At the r2SCANh level, orthorhombic Sb2Se3 shows a volume of 29.4 Å³/atom. In experiments on it, the volume is 27.09 Å³/atom (diffraction).
According to RPBE, monoclinic K3Mo10O30 in C2/m has a volume of 16.2 Å³/atom. Experiment gives K3Mo10O30 (C2/m) a volume of 14.08 Å³/atom (diffraction).
At the DFT-HSE06 level, tetragonal WSi2 in I4/mmm shows a volume of 13.4 Å³/atom. Measurements on WSi2 (I4/mmm) find a volume of 13.48 Å³/atom (diffraction).
At the HSE06+D3 level, rock-salt BaSe in Fm-3m shows a volume of 34.7 Å³/atom. Experiment gives BaSe (Fm-3m) a volume of 35.94 Å³/atom (diffraction).
At the rVV10 level, sigma-phase Ta2Al shows a volume of 17.4 Å³/atom.
According to revPBE+D3, CaZn2N2 in P-3m1 has a volume of 12.1 Å³/atom.
According to SCAN, orthorhombic Ga2SnGeS6 in Fdd2 has a volume of 24.3 Å³/atom. In experiments on Ga2SnGeS6 (Fdd2), the volume is 23.79 Å³/atom (298 K, diffraction).
According to DFT-r2SCAN, GaP has a volume of 20.3 Å³/atom. As measured, it has a volume of 20.24 Å³/atom (diffraction).
At the PBE0 level, double perovskite Ba2GdNbO6 in I4/m shows a volume of 15.3 Å³/atom. Measurements on it find a volume of 15.33 Å³/atom (diffraction).
At the r2SCAN+U level, Bi2Fe4O9 in Pbam shows a volume of 13.7 Å³/atom. In experiments on it, the volume is 13.34 Å³/atom (diffraction).
At the DFT (LDA) level, rhombohedral Sn4As3 in R-3m shows a volume of 24.0 Å³/atom. Experiment gives it a volume of 24.76 Å³/atom (diffraction).
According to AM05, δ-CsPbI3 in Pnma has a volume of 47.0 Å³/atom. In experiments on it, the volume is 47.46 Å³/atom (295 K, diffraction).